With HSE06 hybrid DFT, we obtain for Sr2OTe (P4/nmm) a mean electron mass of 0.35 m_e.
Calculations on CaZn3O4 (Cm) with r2SCAN meta-GGA yield a density of 4.737 g/cm³, a mean distance to the nearest neighbour of 1.999 Å, a lattice constant a of 12.14 Å, a lattice constant b of 3.383 Å, a lattice constant c of 5.794 Å and a β of the conventional cell of 117.8 °.
With HSE12s, we obtain for V2Rh2In (I4/mmm) a density of states within about 0.2 eV of the Fermi level of 0.498 states/eV per atom.
With DFT (PBEsol), we obtain for Cu4Ni (I4/mmm) a volume of 11.1 Å³/atom.
With DFT (PBEsol), we obtain for Sn4Si3 (R3m) a volume of 28.0 Å³/atom.
Calculations on Hf2GeAs3 (P-4m2) with HSE06 hybrid DFT yield a volume of 18.5 Å³/atom.
Calculations on Al3AuO6 (P-1) (under 6 GPa pressure) with HSE06 hybrid DFT yield a lattice constant a of 2.929 Å, a lattice constant b of 5.000 Å, a lattice constant c of 6.853 Å, a density of 6.390 g/cm³, a mean distance to the nearest neighbour of 1.814 Å and a shortest distance from Au to its first shell of neighbours of 1.945 Å.
With M05, we obtain for LaCu2BiO2Se2 (Cmm2) (same cell size and shape as LaCu2BiO2Te2) an onset of strong absorption (10 per μm) of 2.841 eV, a reflectance at 589 nm of 26.35 %, a refractive index at 589 nm of 3.109, an extinction coefficient at 589 nm of 0.037, a refractive index at 193 nm of 2.939 and an extinction coefficient at 193 nm of 1.481.
With r2SCAN meta-GGA, we obtain for NaAlSiTe4 (I-4) a hole mass (harmonic mean over directions) of 0.669 m_e.
With r2SCAN meta-GGA, we obtain for monoclinic FeNbO4 (P2/c) ((001) plane strained biaxially by -1%) a longest distance from Nb to its first shell of neighbours of 2.149 Å and a strain normal to the (001) plane of 0.881 %.
With r2SCAN meta-GGA, we obtain for FeNi2Al4 (I4/mmm) an elastic constant C13 of 106.4 GPa, an elastic constant C33 of 213.1 GPa, an elastic constant C44 of 113.5 GPa, a largest spin moment on one atom of 1.730 μB, a Poisson's ratio (Hill average) of 0.244 and a longitudinal speed of sound in a polycrystal of 7.127 km/s.
Calculations on YAg2Al2 (I4/mmm) with PET-MAD-S 1.6 (machine-learned potential) yield a shear modulus (Hill average) of 22.09 GPa, a Young's modulus (Hill average) of 61.24 GPa, an elastic constant C11 of 95.06 GPa, an elastic constant C12 of 86.67 GPa, an elastic constant C13 of 82.37 GPa and an elastic constant C33 of 115.5 GPa.
Calculations on Au2CuGa (Fm-3m) with r2SCAN meta-GGA yield an energy of formation of -0.09 eV/atom.
With PBEsol+SOC, we obtain for CePt2Zn3 (P6/mmm) a net moment of 0.05 μB/atom.
With DFT-LDA, we obtain for LaH2I (R-3m) a hole mass (harmonic mean over directions) of 1.054 m_e.
With RS-DDH, we obtain for WZ InP ((10-10) plane strained biaxially by -2.4%) a calculated band gap of 1.35 eV. When InP (P63mc) is measured, the band gap is 1.42 eV (nanostructure, 300 K, photoluminescence).
With HSE06+D3(BJ), we obtain for VSe2 (P6_3mc) a net moment of 0.33 μB/atom.
With MACE-MPA-0 (machine-learned potential), we obtain for Hf4Ni3 (P6/mmm) (same cell size and shape as Ta4Ni3) a bulk modulus of 224 GPa.
With DFT (PBEsol), we obtain for ordered Cd0.2Hg0.8Se (I-4) a shear modulus (Hill average) of 14.62 GPa, a Young's modulus (Hill average) of 40.08 GPa, an elastic constant C11 of 67.25 GPa, an elastic constant C12 of 41.34 GPa, an elastic constant C13 of 46.40 GPa and an elastic constant C33 of 61.81 GPa.
Calculations on Rb2TeO2F4 (I4/m) (-2.25% [100] uniaxial strain) with HSE06 hybrid DFT yield a calculated smallest direct gap of 5.385 eV, a median energy of the optical transitions of 14.97 eV, an energy relative to the unstrained cell of 0.642 meV/atom and a uniaxial stress, positive in tension of -0.323 GPa.
Calculations on YSc3InN5 (Imm2) with BEEF-vdW yield a volume of 12.6 Å³/atom.
With SevenNet-0+D3(BJ) (machine-learned potential), we obtain for NaTaO2 (P6_3/mmc) a bulk modulus of 174 GPa.
With DFT (PBEsol), we obtain for LiIn2AsS2 (I-4m2) a calculated smallest direct gap of 0.652 eV.
Calculations on orthorhombic SrCuO2 (-2.4% [001] uniaxial strain) with r2SCAN meta-GGA yield a density of states within about 0.2 eV of the Fermi level of 0.171 states/eV per atom, an energy relative to the unstrained cell of 5.513 meV/atom and a uniaxial stress, positive in tension of -5.003 GPa.
Calculations on Cr3SiP (Cmcm) with SevenNet-0 (machine-learned potential) yield a volume of 13.0 Å³/atom.
With rSCAN, we obtain for TeSeO4 (Ima2) a calculated smallest direct gap of 3.457 eV.
Calculations on TaWSSe3 (P-3m1) (under 4 GPa pressure) with r²SCAN+D3(BJ) yield a lattice constant a of 3.297 Å, a lattice constant c of 24.59 Å, a density of 9.093 g/cm³, a mean distance to the nearest neighbour of 2.504 Å, a shortest distance from W to its first shell of neighbours of 2.421 Å and a longest distance from W to its first shell of neighbours of 2.528 Å.
With r2SCAN meta-GGA, we obtain for MgY2Se4 (Ama2) a volume of 33.2 Å³/atom.
Calculations on Ba2CoAuN (P4/mmm) ((001) plane strained biaxially by +1%) with r2SCAN meta-GGA yield a density of states within about 0.2 eV of the Fermi level of 0.457 states/eV per atom and a mean in-plane stress, positive in tension of 1.320 GPa.
With PET-MAD-S 1.6 (machine-learned potential), we obtain for PaRu2In (Fm-3m) ((001)-plane biaxial strain: +1.6%, cell clamped out of plane) (remark: without LO-TO splitting) a top optical phonon of 157 cm-1.
With HSE12, we obtain for PuNTe (P4/nmm) ((001)-plane biaxial strain: +3%, cell clamped out of plane) a calculated band gap of 0.00 eV.
With r2SCAN meta-GGA, we obtain for Ga2NSb (P3m1) (under 5 GPa pressure) (remark: without LO-TO splitting) a top optical phonon of 587 cm-1.